Simulation summary

At the PBEsol level, the tantalum niobium vanadium oxide TaNbV2O10 (space group Pm) shows a cell volume per atom of 12.9 Å³ per atom.
According to PBE, B1 neodymium monoselenide has a theoretical bandgap energy of 0.00 eV. Experiment gives it a band gap of 0 eV (NaCl type, metallic, no gap).
According to PBE, GaAs (gallium arsenide) (space group Fm-3m) (in the InAs lattice) has a density of states N(E) averaged over approximately E_F ± 0.2 eV of 0.727 states/eV per atom and an avg. Fermi velocity v_F of 8.185 10⁵ m/s.
At the SevenNet-l3i5 (machine-learned potential) level, the yttrium lutetium fluoride YLu2F9 (space group P-3m1) shows a G_H of 44.61 GPa, a Hill-averaged Young's modulus of 115.3 GPa, an elastic constant C11 of 163.6 GPa, an elastic constant C12 of 57.16 GPa, an elastic constant C13 of 25.81 GPa and an elastic constant C33 of 304.4 GPa.
At the SCAN level, As (arsenic) (space group Im-3m) (under an applied pressure of 0.5 GPa) shows a theoretical bandgap energy of 0.00 eV. In the lab, As (Cmce) at ambient pressure shows a band gap of 0.29 eV (quoted from a scanning tunnelling study).
At the GFN1-xTB (tight binding) level, zinc-blende BP (space group F-43m) shows an electron effective mass of 0.52 m_0. When it is measured, the electron mass is 0.67 m_e (zincblende, 300 K).
At the r2SCAN level, Ag3As (space group Pmm2) (remark: doubtful) shows an avg. Fermi velocity v_F of 8.138 10⁵ m/s.
According to GLLB-SC, Sn4S5Se3 (space group Cm) (biaxially strained by -3% in the (100) plane) has a theoretical lowest direct bandgap of 0.694 eV. Experiment gives unstrained SnS1.25Se0.75 (alloy, P-3m1) an optical gap of 1.71 eV (300 K, piezoreflectance).
According to PBEsol, intermetallic NdNiPdAl3 (space group P6_3/mmc) has a max. atomic spin moment m_s of 3.013 μ_B.
According to rigid-ion Morse (force field), MgZn2O3 (space group P3m1) (+0.75% biaxial strain in the (10-10) plane) has a strain energy of 0.598 meV per atom and an average in-plane stress (tensile positive) of 1.083 GPa.
According to GFN1-xTB (tight binding), CaF2-type cobalt disilicide (biaxially strained by -1% in the (001) plane) has a strain energy of 1.055 meV per atom and an average in-plane stress (tensile positive) of -1.364 GPa.
At the HSE06 level, the gold cobalt indium sulfide AuCo4InS8 (space group F-43m) (under an applied pressure of 4 GPa) shows a theoretical lowest direct bandgap of 1.704 eV.
At the MACE-MPA-0 (machine-learned potential) level, B2Al2N3P (space group Pm) (remark: without LO-TO splitting) shows a maximum zone-center phonon frequency (no LO-TO splitting) of 683 cm^-1.
At the r2SCAN level, intermetallic CoAl3 (space group P4/mmm) (+2.4% biaxial (001) strain at constant perpendicular cell length) shows a density of states N(E) averaged over approximately E_F ± 0.2 eV of 0.450 states/eV per atom, an avg. Fermi velocity v_F of 5.765 10⁵ m/s, a strain energy of 14.94 meV per atom and an average in-plane stress (tensile positive) of 6.781 GPa.
At the MACE-MPA-0 (machine-learned potential) level, the aluminum gallium nitride AlGa5N6 (space group Cm) shows a G_H of 102.2 GPa, a Hill-averaged Young's modulus of 252.3 GPa, a polycrystalline Poisson's ratio ν (Hill average) of 0.234, a Vickers hardness H_V from an empirical formula of 15.43 GPa, a polycrystalline P-wave velocity of 7.304 km s⁻¹ and a polycrystalline transverse sound velocity of 4.303 km s⁻¹.
According to GW (G0W0 from PBE), h-boron nitride (uniaxially strained by -1% along [11-20]) has a theoretical bandgap energy of 5.15 eV. In the lab, unstrained BN (hexagonal, P63/mmc) shows a band gap of 5.9 eV (direct).